Calculated properties

When a (111)-oriented slab of AuGa2 (ca. 7 Å thick, outermost gallium exchanged for aluminum) is calculated with r2SCAN meta-GGA, the vacuum work function is 4.30 eV.
When the (111) surface plane of bcc iron (6.5 Å slab) is calculated with DFT (PBE), the vacuum work function is 3.95 eV. In experiments on the (111) surface of Fe (Im-3m), the work function is 4.81 eV ((111) face).
We ran DFT (PBEsol) on a (001)-oriented slab of HfNi (ca. 8 Å thick, outermost hafnium exchanged for titanium) and found that its vacuum work function is 4.20 eV.
When a (001)-oriented slab of vanadium monoboride (ca. 9 Å thick, outermost vanadium exchanged for tantalum) is calculated with DFT (PBEsol), the vacuum work function is 3.95 eV.
We ran r2SCAN meta-GGA on the (100) surface plane of tetragonal BaFe2S4 [I4/m] (3.6 Å slab) (remark: doubtful) and found that its vacuum work function is 4.41 eV.
When a (100)-oriented slab of FeCo2Ni2 (~11 Å thick, indexed on the ordered crystal's axes) is calculated with DFT (PBE), the vacuum work function is 4.62 eV.
When the (001) surface of TaSi2 [I4/mmm] (12.2 Å film) is calculated with DFT (PBEsol), the vacuum work function is 4.20 eV. In experiments on TaSi2 (P6222), the work function is 4.71 eV (298 K).
We ran DFT (PBEsol) on the (10-10) surface of CuAl3 [P-3m1] (7.2 Å film) and found that its vacuum work function is 3.96 eV.
When the (001) surface plane of fcc aluminum (22.1 Å slab) is calculated with DFT-LDA, the vacuum work function is 4.41 eV. When it is measured, the work function is 4.41 eV (fcc, (001) face).
We ran DFT (PBEsol) on the (010) surface plane of orthorhombic ordered Zr0.5Ti0.5Si [Pmn2_1] (20.3 Å slab) and found that its vacuum work function is 2.14 eV.
When the (111) surface of L12 MnPt3 [Pm-3m] (6.7 Å film) is calculated with DFT (PBEsol), the vacuum work function is 5.39 eV.
When As substituting for Se in a sheet of Sb2SeTe2 (under +1.2% of biaxial strain in its plane, 1 in 7) is calculated with DFT-LDA, the vacuum work function is 5.09 eV.